First-principles data

As measured, unstrained CdZnSe2 (alloy, F-43m) has a band gap of 2.1 eV (experimental value quoted from Adachi's 2009 compilation). According to HSE06@PBE, rhombohedral CdZnSe2 (R3m) ((0001)-plane biaxial strain: +3%, cell clamped out of plane) has a calculated Eg^dir of 1.473 eV. At the SevenNet-l3i5 (machine-learned potential) level, Heusler MoCo2Si (Fm-3m) shows a V/N of 12.3 Å3/atom. At the PBEsol level, tetragonal Pb2Zr2Ni3O8 (I4/mmm) shows an average DOS within approximately ±0.4 eV of the Fermi level of 0.299 states/eV per atom, a degree of spin polarisation around EF of -5.03 % and a largest single-site spin moment (m_max) of 0.235 μ_B. At the PBE level, cubic Mg2PtPd (Fm-3m) shows an average DOS within approximately ±0.2 eV of the Fermi level of 0.372 states/eV per atom and an average vF of 7.667 10⁵ m/s. According to PET-MAD-S 1.6 (machine-learned potential), Ni4MgPb (P-6m2) (at 10 GPa) has a V/N of 12.7 Å3/atom. At the MACE-MPA-0 (machine-learned potential) level, Sn3Ge5C2 (Imm2) (+3% biaxial strain in the (001) plane) shows an elastic strain energy of 7.874 meV/atom and a mean in-plane normal stress in the tension-positive convention of 1.984 GPa. According to PBE, monoclinic Ta3NbO10 (Pm) (-1% [010] uniaxial strain) has a length of lattice vector a of 3.878 Å, a cell length b of 3.848 Å, a lattice constant c of 13.15 Å, a D_calc of 6.733 g cm⁻³, a mean distance to the closest neighbouring atom of 1.929 Å and a shortest center-to-vertex distance in the Nb coordination polyhedron of 1.893 Å. According to r2SCAN, a 2D form of TiSTe (remark: doubtful) has a workfunction of 5.06 eV. According to MEAM (force field), tetragonal MnFeCo3Ni3 (P4mm) has a B0 of 190 GPa. When Ti (P63/mmc) is measured, the plasma energy is 2.52 eV (Drude fit by eye to infrared optical constants). According to PBE, alpha-Ti (P63/mmc) has an average DOS within approximately ±0.2 eV of the Fermi level of 1.106 states/eV per atom, an average vF of 2.685 10⁵ m/s, a direction-averaged Drude plasma frequency of 3.796 eV, a basal-plane Drude plasma energy ħω_p of 3.759 eV, an intraband plasma frequency ωp (E ∥ c) of 3.868 eV and an orientation-averaged ρλ product of 11.76 10⁻¹⁶ Ω m². At the PBEsol level, NbMoCo4 (F-43m) (-3.6% biaxial strain in the (001) plane) shows a V/N of 11.5 Å3/atom. According to MACE-MPA-0 (machine-learned potential), tetragonal HgInAlTe4 (I-4) has a V/N of 35.4 Å3/atom.